DFT results

When rhombohedral Sc4PdNi2Cu (R-3m) is calculated with GGA-PBEsol (remark: without LO-TO splitting), the highest zone-center phonon frequency is 257 cm⁻¹.
We ran r²SCAN on monoclinic Sn5GeSi3C3 (Cm) (+2% biaxial strain in the (010) plane) (remark: without LO-TO splitting) and found that its highest zone-center phonon frequency is 546 cm⁻¹.
When monoclinic NaIn2GaI4 (P2/m) (+1.5% uniaxial strain along [001], other dimensions held) is calculated with r²SCAN (remark: without LO-TO splitting), the highest zone-center phonon frequency is 123 cm⁻¹.
We ran GGA-PBEsol on LaMnSbO6 (P312) (-1% biaxial strain in the (10-10) plane) (remark: without LO-TO splitting) and found that its highest zone-center phonon frequency is 677 cm⁻¹.
When trigonal Sn2PtS3Se3 (P3m1) (+2.4% uniaxial strain along [0001], other dimensions held) is calculated with r2SCAN+D3(BJ) (remark: without LO-TO splitting), the highest zone-center phonon frequency is 337 cm⁻¹.
When rock-salt TiN (+1% biaxial strain in the (111) plane) is calculated with GGA-PBEsol (remark: without LO-TO splitting), the highest zone-center phonon frequency is 524 cm⁻¹.
We ran SevenNet-0 (machine-learned potential) on rhombohedral Sn7Se5Te2 (R-3m) (remark: without LO-TO splitting) and found that its highest zone-center phonon frequency is 155 cm⁻¹.
We ran r²SCAN on phi-AgIn2 (I4/mcm) (at 0.5 GPa) (remark: without LO-TO splitting) and found that its highest zone-center phonon frequency is 166 cm⁻¹.
We ran r²SCAN on orthorhombic ordered HgSe0.75S0.25 (Amm2) (at 4 GPa) (remark: without LO-TO splitting) and found that its highest zone-center phonon frequency is 281 cm⁻¹.
When Zn2Sn (Fm-3m) is calculated with HSE (remark: without LO-TO splitting), the highest zone-center phonon frequency is 136 cm⁻¹.
When hexagonal ZnTe (P6422) (+2.4% biaxial strain in the (11-20) plane) is calculated with r²SCAN (remark: without LO-TO splitting), the highest zone-center phonon frequency is 180 cm⁻¹. As measured, unstrained ZnTe (zinc blende, F-43m) has a highest zone-centre phonon of 177 cm⁻¹ (single crystal, 300 K, off-resonance Raman).
We ran GGA-PBEsol on trigonal CaMg7O8 (P3m1) (remark: without LO-TO splitting) and found that its highest zone-center phonon frequency is 574 cm⁻¹.
We ran PET-OMat-S (machine-learned potential) on monoclinic Mo2WRu3Ni6 (C2/m) (remark: without LO-TO splitting) and found that its highest zone-center phonon frequency is 247 cm⁻¹.
When trigonal Cs3F2Cl (P-3m1) is calculated with WC (remark: without LO-TO splitting), the highest zone-center phonon frequency is 208 cm⁻¹.
When orthorhombic CaS3 (Aea2) (on the lattice of SrS3) is calculated with r²SCAN (remark: without LO-TO splitting), the highest zone-center phonon frequency is 480 cm⁻¹.
When sphalerite (ZnS) (+2% uniaxial strain along [001]) is calculated with r2SCAN+D4 (remark: without LO-TO splitting), the highest zone-center phonon frequency is 279 cm⁻¹. In experiments on unstrained ZnS (F-43m), the highest zone-centre phonon is 276.9 cm⁻¹ (inelastic neutron scattering at room temperature).